First-principles data

Task: estimate the GW (G₀W₀@r²SCAN) result for LaGeBO5 (space group P31).
Answer: calculated band gap 7.12 eV

Task: estimate the G₀W₀@PBE result for K2Ce(PO4)2 (space group I41/amd) (on the r2SCAN structure).
Answer: calculated band gap 3.90 eV
In the lab, K2Ce(PO4)2 (P21/c) shows a band gap of 2.46 eV (optical absorption).

Task: estimate the HSE result for a random substitutional alloy of Zn(V₀.₁₂₅Al₀.₈₇₅)₂O₄ (space group I4₁/amd, #141).
Answer: calculated band gap 3.30 eV

Q: What does GW (G₀W₀@r²SCAN) give for K₄V₂O₇ (space group C2/m, #12)?
A: The calculated band gap is 6.13 eV.

Task: estimate the r²SCAN+DMFT at 600 K with a fixed double counting, paramagnetic result for PdSe (space group P4₂/mbc, #135) (geometry: r2SCAN).
Answer: calculated band gap 0.60 eV
In the lab, PdSe (P42/m) shows a band gap of 0.2 eV (thermal gap).

Q: What does HSE give for SrAg₃Rh₄O₁₂ (space group Im-3, #204)?
A: The calculated band gap is 0.20 eV.

Task: estimate the HSE result for Ca₃Am₂Sb₃O₁₄ (space group C2/m, #12).
Answer: calculated band gap 0.31 eV

Q: What does HSE give for Rb2U2TiS6 (space group C2/m)?
A: The calculated band gap is 0.36 eV.

Task: estimate the G₀W₀@r²SCAN result for Na₂Ti₆O₁₃ (space group C2/m, #12) (geometry: r2SCAN).
Answer: calculated band gap 4.72 eV
In the lab, it shows a band gap of 3.5 eV (powder).

Task: estimate the HSE result for Fr2RbZnF6 (space group Fm-3m).
Answer: calculated band gap 0.85 eV

Task: estimate the r²SCAN result for Ca₂CdIrO₆ (space group R-3, #148).
Answer: calculated band gap 0.75 eV

Q: What does GW (G₀W₀@r²SCAN) give for BaCu₂GeS₄ (space group P3₁21, #152)?
A: The calculated band gap is 2.41 eV.
In the lab, it shows a band gap of 2.47 eV (powder).

Q: What does HSE give for Rb2RhBr2Cl4 (space group I4/mmm)?
A: The calculated band gap is 0.74 eV.

Task: estimate the HSE result for SrCuOsO₅ (space group C2/c, #15).
Answer: calculated band gap 0.68 eV

Task: estimate the r²SCAN+rVV10 result for Ba3Sr2As3 (space group P63/mcm).
Answer: calculated band gap 0.59 eV

Task: estimate the HSE result for Fr₃Co₂Cl₈ (space group R-3m, #166).
Answer: calculated band gap 0.49 eV